Hg2GeTe4 [I-42m]
functional: r2SCAN+D3(BJ)-ATM
hole mass (harmonic mean over directions): 0.171 m_e
measured: Hg2GeTe4 (I-4): hole mass 0.21 m_e (polycrystal, 323 K, density-of-states mass from Seebeck and Hall data)

Pt2Si2S3O3 [Cm]
functional: r2SCAN+rVV10
hole mass (harmonic mean over directions): 1.027 m_e
highest zone-centre vibration of the computed cell: 951.7 cm⁻¹

Cd2Mg2S3Se [R3m]
functional: LDA
hole mass (harmonic mean over directions): 0.411 m_e

Ba2La2O2Se3 [C2/m]
functional: HSE06
remark: doubtful
hole mass (harmonic mean over directions): 0.624 m_e

BaSr3S4 [P4/mmm]
functional: MGGAC
hole mass (harmonic mean over directions): 0.644 m_e

Ag3CuCl4 [I-42m]
functional: PBEsol+U
hole mass (harmonic mean over directions): 0.877 m_e

Na4BaP2 [R-3m]
functional: WC
hole mass (harmonic mean over directions): 0.695 m_e
shear modulus (Hill average): 19.04 GPa
Young's modulus (Hill average): 47.32 GPa
elastic constant C11: 64.23 GPa
elastic constant C12: 22.36 GPa

SrSnNb2O8 [C2/m]
functional: HSE12s
remark: doubtful
hole mass (harmonic mean over directions): 1.619 m_e